Calculated properties

| Formula | Symmetry | Case | expt. | Functional | Remark | Result |
|---|---|---|---|---|---|---|
| wurtzite CdSe | P63mc | - | volume = 28.05 Å³/atom (diffraction) | r2SCAN | - | mean atomic volume 29.0 Å³ per atom |
| orthorhombic Ga2AlNAs2 | Imm2 | - | - | MACE-MPA-0+D3(BJ) (machine-learned potential) | doubtful: it relaxed to a cell whose proportions differ from the given one's by over 8% | mean atomic volume 17.9 Å³ per atom |
| rock-salt MnTe | Fm-3m | - | a = 5.98 Å (diffraction); MnTe (hexagonal, P63/mmc): density = 6 g/cm³ (298 K) | PBE | not the ground state | a 5.764 Å; theoretical density 6.332 g/cm³; mean NN distance 2.882 Å |
| monoclinic Cu2Al2SbPCl2 | C2 | - | - | HSE06 | - | calculated E_g 2.05 eV |
| La2CoO4 | Cmce | started as Cmc21 | a = 3.896, c = 12.66 Å (distorted K2NiF4 type, pseudo-tetragonal cell, on the paper's own axes) | PBEsol | - | theoretical density 7.358 g/cm³; mean NN distance 2.130 Å; a 5.299 Å; lattice parameter b 12.66 Å; c 5.393 Å; shortest interatomic distance involving Co 1.895 Å |
| β-Cu2HgI4 | I-42m | - | a = 6.092, c = 12.243 Å (diffraction), density = 6.009 g/cm³ | r2SCAN | - | a 6.087 Å; c 12.62 Å; theoretical density 5.933 g/cm³; mean NN distance 2.647 Å; smallest first-neighbour distance of iodine 2.613 Å; largest I–ligand distance in the first coordination shell 2.853 Å |
| monoclinic ordered CsAl0.5Ga0.5S2 | C2 | - | - | r2SCAN | - | mean atomic volume 31.4 Å³ per atom |
| rhombohedral ordered Hg0.5Zn0.5Se0.5Te0.5 | R3m | biaxially strained by -1% in the (10-10) plane | - | PBEsol | - | mean atomic volume 28.1 Å³ per atom |